DFT results

Within r2SCAN meta-GGA, monazite-type LaAsO4 (space group P21/c) is found to have a static permittivity of 13.3.
monoclinic NiSbAs (space group Cc) was studied in r2SCAN meta-GGA, where its static permittivity equals 33.1.
orthorhombic Li2Be(CN2)2 (space group Ccce) was studied in HSE06 hybrid DFT, where its static permittivity equals 6.1.
monoclinic GaTeI (space group P2_1/c) was studied in r²SCAN+rVV10, where its static permittivity equals 9.3.
Within r²SCAN+rVV10, BiAsTeS2 (space group R3m) is found to have a static permittivity of 105.5.
Experimentally, PbS (rock salt, Fm-3m) has a static permittivity of 170 (low-frequency). tetragonal PbS (space group I4_1/amd) was studied in r²SCAN+rVV10, where its static permittivity equals 226.0.
monoclinic BAsO4 (space group P2/c) was studied in r2SCAN meta-GGA, where its static permittivity equals 6.5.
Measurements on SrLa4Ti4O15 (P-3c1) find a static permittivity of 43.7 (ceramic, microwave frequency). Within DFT (PBEsol), trigonal SrLa4Ti4O15 (space group P-3c1) is found to have a static permittivity of 72.4.
Experiment gives TeO2 (P41212) a static permittivity of 23.4 (single crystal, 298 K). γ-TeO2 was studied in r2SCAN meta-GGA, where its static permittivity equals 15.2.
orthorhombic Na2O2 (space group Cmce) was studied in r²SCAN+rVV10, where its static permittivity equals 4.9.
CdI2-type PtO2 was studied in r²SCAN+rVV10, where its static permittivity equals 10.3.
Within r²SCAN+rVV10, AuPO4 (space group Ibam) is found to have a static permittivity of 6.7.
Within r2SCAN meta-GGA, LaBN2 (space group R-3m) is found to have a static permittivity of 14.6.
Within r²SCAN+rVV10, orthorhombic Tl2BiIBr4 (space group Pnma) is found to have a static permittivity of 31.0.
Within r2SCAN meta-GGA, orthorhombic CsLiHfTe3 (space group Cmcm) is found to have a static permittivity of 49.4.
cubic LiTl2InF6 (space group Fm-3m) was studied in HSE06 hybrid DFT, where its static permittivity equals 28.8.
In experiments on ZnS (F-43m), the static permittivity is 8.9 (300 K, oscillator fit to infrared reflectivity). Within r2SCAN meta-GGA, trigonal ZnS (space group P3m1) is found to have a static permittivity of 8.5.
BaBr2Cl4 (space group I4/mmm) was studied in r2SCAN meta-GGA, where its static permittivity equals 14.2.
Within r2SCAN meta-GGA, InTiNbN4 (space group Ima2) is found to have a static permittivity of 155.7.
Within r²SCAN+D4, Ta2O3BrCl3 (space group C2/m) is found to have a static permittivity of 23.6.
orthorhombic RbKPdTe2 (space group Pmmn) was studied in r²SCAN+rVV10, where its static permittivity equals 9.8.
rhombohedral RbLuO2 (space group R-3m) was studied in r2SCAN meta-GGA, where its static permittivity equals 14.4.
Within r2SCAN meta-GGA, tetragonal La2MgO4 (space group P4_2/ncm) is found to have a static permittivity of 27.7.
Experimentally, CaSiO3 (P-1) has a static permittivity of 6.17 (wollastonite, 293 K). Within r2SCAN meta-GGA, wollastonite (CaSiO3) (space group P-1) is found to have a static permittivity of 7.0.